3R-copper indium oxide, +2.4% [112̄0]/[11̄00] shear strain
functional: PET-MAD-S 1.6 (machine-learned potential)
remark: without LO-TO splitting
highest optical phonon frequency at Γ: 660 1/cm
measured: unstrained CuInO2 (3-layer polytype, R-3m): highest zone-centre phonon = 678 cm⁻¹ (powder, Raman)

Cs4Au2PBi (Amm2)
functional: DFT-PBEsol
ΔHf: -0.44 eV atom⁻¹

K₂FBr (R3̄m, rhombohedral)
functional: DD-RSH-CAM
theoretical energy gap: 7.63 eV

Ba₂AgCuSb₂ (P6̄m2, hexagonal)
functional: MACE-MPA-0 (machine-learned potential)
VRH shear modulus G: 25.62 GPa
VRH-averaged elastic modulus E: 63.63 GPa
elastic stiffness c11: 85.59 GPa
elastic stiffness c12: 30.23 GPa
elastic stiffness c13: 24.26 GPa
elastic stiffness c33: 52.84 GPa

CdBeSe2 (Cm)
functional: DFT-PBEsol
bulk modulus B: 63 GPa

RbKSeS (P3m1, trigonal)
functional: PET-MAD-S 1.6 (machine-learned potential)
lowest zone-centre optic mode frequency (negative when imaginary): 83.60 1/cm
lattice thermal conductivity at 300 K, averaged over x, y and z: 1.101 W/mK
in-plane (⊥ c) lattice thermal conductivity at 300 K: 1.200 W/mK
κL,c(300 K): 0.902 W/mK
lattice thermal conductivity (κxx + κyy + κzz)/3 at 300 K with one isotope per element: 1.110 W/mK

HfZn₃ (Pm3̄m, cubic)
functional: optB88-vdW
lowest zone-centre optic mode frequency (negative when imaginary): 109.4 1/cm

MgZn4S4Se (R3m)
functional: DFT-HSE06
theoretical min. direct gap: 2.819 eV

CoPdZn₂N (P4/mmm, tetragonal)
functional: DFT-HSE06
theoretical energy gap: 0.00 eV

SrAgSeCl (P4/nmm, tetragonal)
functional: DFT (LDA)
remark: doubtful
mean electronic dielectric constant ε∞: 6.707
long-wavelength index of refraction (isotropic average): 2.590

Ag₂BC₂ (I4/mmm, tetragonal)
functional: optB86b-vdW
cell volume per atom: 12.5 Å3/atom

BaSrAuAs (F4̄3m, cubic)
functional: MACE-MPA-0 (machine-learned potential)
ΔHf: -0.94 eV atom⁻¹

C16 NiZr₂ (I4/mcm, tetragonal)
functional: MS-PBEl
D(E) averaged from about 0.4 eV below to about 0.4 eV above EF: 1.111 states/eV per atom

Ti3Ag2NiGaAl2 (Amm2)
functional: DFT-PBEsol
cell volume per atom: 15.3 Å3/atom

SiSbTe3 (R-3)
functional: rVV10
bulk modulus B: 27 GPa

YAlF₆ (Fm3̄m, cubic)
functional: DFT-PBEsol
remark: without LO-TO splitting
highest optical phonon frequency at Γ: 648 1/cm

MgGa₂SnN₄ (I4̄2m, tetragonal)
functional: DFT-HSE06
θD from the mean sound velocity: 559.6 K

Au₂WS₄ (I4̄2m, tetragonal)
functional: SG4
remark: doubtful: it includes the strain energy of another functional's geometry
ΔHf: -0.17 eV atom⁻¹

CsRbLi₂Zn₂S₄ (C2, monoclinic)
functional: DFT-r2SCAN
mean nearest-neighbour (NN) distance of rubidium for a coordination number of 24: 3.907 Å
mean nearest-neighbour (NN) distance of cesium for a coordination number of 24: 3.907 Å

ZrRhPdAu (Pmmm, orthorhombic), uniaxial strain ε = -1.6% along [010]
functional: DFT-r2SCAN
lattice parameter along the a axis: 3.856 Å
cell parameter along the b axis: 3.955 Å
length of lattice vector c: 4.252 Å
D_calc: 12.74 g/cm³
average nearest-neighbour interatomic distance: 2.762 Å
smallest first-neighbour distance of zirconium: 2.762 Å

ordered Ga₀.₂Al₀.₈N (I4/m, tetragonal), uniaxial strain ε = +1% along [001]
functional: AK13
theoretical energy gap: 4.29 eV

La₂Au (Fm3̄m, cubic)
functional: DFT-r2SCAN
D(E) averaged from about 0.2 eV below to about 0.2 eV above EF: 1.575 states/eV per atom
polarization-averaged intraband plasma energy: 4.500 eV
ρ0λ averaged over transport directions: 10.34 10⁻¹⁶ Ω m²

Ta2CoAl3 (R-3m)
functional: EAM (force field)
remark: doubtful: it relaxed to a cell whose proportions differ from the given one's by over 8%
elastic stiffness c44: 34.60 GPa
Poisson's ratio (Hill): 0.368
aggregate compressional wave velocity VP: 4.489 km/s
polycrystalline shear wave velocity: 2.050 km/s
θD from the mean sound velocity: 273.1 K

Hf₃SiO₈ (I4̄2m, tetragonal)
functional: GAM
cell volume per atom: 10.8 Å3/atom

AlSiS (R3̄m, rhombohedral), under an applied pressure of 2 GPa
functional: HSE06+D3(BJ)
theoretical min. direct gap: 2.377 eV

Ag₃In₂GaO₆ (C2/m, monoclinic)
functional: DFT-HSE06
D_calc: 7.200 g/cm³
average nearest-neighbour interatomic distance: 2.059 Å
lattice parameter along the a axis: 5.531 Å
cell parameter along the b axis: 9.586 Å
length of lattice vector c: 6.521 Å
∠(a, c) of the conventional cell: 106.4 °

Y₄O₄I₃Br (Cm, monoclinic)
functional: r2SCAN+D3(BJ)
cell volume per atom: 25.1 Å3/atom

ordered Mg₀.₂Cd₀.₈O (I4̄, tetragonal)
functional: r2SCAN+D4
hole eff. mass (directional harmonic avg.): 0.483 mₑ

Li2AlGaI8 (C2), +1.5% uniaxial strain along [001], other dimensions held
functional: DFT-PBEsol
remark: without LO-TO splitting
highest optical phonon frequency at Γ: 337 1/cm

zinc(II) oxide (R3m, rhombohedral)
functional: MACE-MPA-0 (machine-learned potential)
cell volume per atom: 12.4 Å3/atom
measured: ZnO (P63mc): volume = 11.90 Å³/atom (293 K, diffraction)

AgAuCdSiS₄ (I4̄, tetragonal)
functional: HISS
cell volume per atom: 22.0 Å3/atom

HfSnPtSe₆ (R3, rhombohedral)
functional: PET-OMat-S+D3(BJ) (machine-learned potential)
cell volume per atom: 23.7 Å3/atom